Simulation summary

We ran PET-MAD-S 1.6 (machine-learned potential) on Mg5ZnSe6 (R3) and found that its cell volume per atom is 25.8 Å³ per atom. We ran vdW-DF-cx on Hf3ZrC2N2 (Pm) (+0.5% [001] uniaxial strain) and found that its DOS near EF (about ±0.2 eV) is 0.247 states/eV per atom. We ran PBEsol on LiAgAsCl (Pmmn) and found that its calculated E_gap is 0.00 eV. We ran r2SCAN on Re3MoO12 (P4/mmm) and found that its ΔEf is -1.76 eV/atom. We ran PBE on K3Re2OBr10 (I4/mmm) and found that its total magnetic moment per atom is 0.19 μB per atom. We ran PET-OMat-S+D3(BJ) (machine-learned potential) on HfPtSi (Pnma) ((001)-plane biaxial strain: +1.5%) (remark: without LO-TO splitting) and found that its highest phonon wavenumber at q = 0 (without LO–TO splitting) is 384 cm-1. We ran PBEsol on Li2PbSb2O7 (I4/mmm) and found that its density is 6.668 g/cm3, its ⟨dNN⟩ is 2.045 angstrom, its a-axis lattice constant is 3.969 angstrom, its unit-cell parameter c is 18.23 angstrom and its Sb-site bond length averaged over the 6 nearest neighbours is 1.991 angstrom. When BaSrHfTiO6 (Pmm2) (-4.5% biaxial strain in the (001) plane) is calculated with LDA, the a-axis lattice constant is 5.373 angstrom, the length of lattice vector b is 5.377 angstrom, the unit-cell parameter c is 4.317 angstrom, the density is 7.287 g/cm3, the ⟨dNN⟩ is 2.030 angstrom and the min. Hf–1NN distance is 1.982 angstrom. When InAl2P2N (P3m1) is calculated with r²SCAN+D3(BJ)-ATM, the cell volume per atom is 18.4 Å³ per atom. When ordered Ge0.4375Si0.5625 (Pm) ((010)-plane biaxial strain: -1.2%) is calculated with GFN1-xTB (tight binding) (remark: doubtful: the gap is so narrow that the bands may be crossed or inverted), the calculated lowest direct band-gap energy E_dir is 0.068 eV. When Sr2ZrRuO6 (I4/m) is calculated with SevenNet-0 (machine-learned potential), the cell volume per atom is 13.5 Å³ per atom. When ordered W0.5Mo0.5N (Cc) is calculated with SevenNet-0 (machine-learned potential), the bulk elastic modulus is 367 GPa. When Ca3P2 (P-3m1) (-1% [11-20] uniaxial strain) is calculated with PBEsol, the calculated E_gap is 1.00 eV. When Sn2GeSiO8 (Pmmm) is calculated with PBE, the a-axis lattice constant is 3.035 angstrom, the length of lattice vector b is 6.424 angstrom, the unit-cell parameter c is 6.579 angstrom, the density is 6.035 g/cm3 and the ⟨dNN⟩ is 1.902 angstrom. We ran PBEsol+D3(BJ)-ATM on B3 BeS (-3% [001] uniaxial strain) and found that its low-frequency dielectric constant is 7.1. We ran MACE-MPA-0 (machine-learned potential) on MgMnGe2N4 (Cm) (remark: not the ground state; without LO-TO splitting) and found that its highest phonon wavenumber at q = 0 (without LO–TO splitting) is 826 cm-1. When Ti4CoAl7 (Pmmm) is calculated with PBE (remark: not the ground state), the DOS near EF (about ±0.4 eV) is 0.667 states/eV per atom, the spin polarisation of the electronic states near the Fermi level is -9.68 % and the maximum local spin moment is 1.021 μB. We ran PBE on NbMoAs4 (Cm) (-1.2% [010] uniaxial strain) and found that its cell volume per atom is 17.7 Å³ per atom. We ran PBEsol on ordered Mg0.5Zn0.5O (R-3m) ((0001)-plane biaxial strain: -2.4%) and found that its strain-induced change in total energy is 13.27 meV/atom and its average in-plane stress (tensile positive) is -9.445 GPa. When AlScInN3 (P3m1) is calculated with HSE06, the calculated E_gap is 2.90 eV. We ran GFN1-xTB (tight binding) on Ti2CN (R-3m) (under +2.25% shear between [0001] and [11-20]) and found that its strain-induced change in total energy is 1.755 meV/atom and its shear stress is 2.619 GPa. When In4Ga4SSe7 (Pm) (+1.2% [010] uniaxial strain) is calculated with CHGNet 0.3.0+D3(BJ) (machine-learned potential), the cell volume per atom is 25.8 Å³ per atom. We ran PBE on FeNbO4 (Cmmm) (remark: not the ground state) and found that its maximum local spin moment is 3.924 μB. When BAl3As4 (Amm2) ((100)-plane biaxial strain: +3%) is calculated with PBEsol (remark: doubtful: the gap is so narrow that the bands may be crossed or inverted), the calculated E_gap is 0.11 eV. When W2IrAg (Pmm2) is calculated with PW91, the DOS near EF (about ±0.2 eV) is 0.678 states/eV per atom and the Fermi velocity averaged over the Fermi surface is 3.917 10⁵ m/s. When NaSi (Fm-3m) is calculated with PBEsol, the DOS near EF (about ±0.2 eV) is 0.720 states/eV per atom, the Fermi velocity averaged over the Fermi surface is 6.649 10⁵ m/s and the structural energy difference relative to the C2/c form is 954.9 meV/atom. When ZrSi (Cmmm) is calculated with r2SCAN, the cell volume per atom is 18.3 Å³ per atom. Experimentally, ZrSi (Cmcm) has a volume of 17.49 Å³/atom (diffraction). We ran PBE on FeNi4 (C2/m) (+0.8% [100] uniaxial strain) and found that its a-axis lattice constant is 8.363 angstrom, its length of lattice vector b is 2.489 angstrom, its unit-cell parameter c is 6.137 angstrom, its density is 8.701 g/cm3, its ⟨dNN⟩ is 2.489 angstrom and its min. Fe–1NN distance is 2.489 angstrom. Experiment gives unstrained Fe0.2Ni0.8 (alloy, fcc, Fm-3m) a density of 8.65 g/cm³ (298 K). When ordered CdS0.5Se0.5 (R3m) (R3m configuration, 38% heteroatomic pairs) is calculated with SevenNet-l3i5 (machine-learned potential), the ΔEf is -0.63 eV/atom. When V2W3C2N3 (Pm) (+1.5% biaxial strain in the (001) plane) is calculated with LDA, the a-axis lattice constant is 4.942 angstrom, the length of lattice vector b is 2.782 angstrom, the unit-cell parameter c is 7.407 angstrom, the density is 12.44 g/cm3, the ⟨dNN⟩ is 2.129 angstrom and the min. W–1NN distance is 2.150 angstrom. When TaNbCN (P4/mmm) is calculated with PET-OMat-S (machine-learned potential), the bulk elastic modulus is 305 GPa. We ran HSE06 on BiSbSe3 (Cm) (remark: doubtful: the step to a band edge, which was taken from another method's bands, may not hold here) and found that its calculated E_gap is 0.63 eV.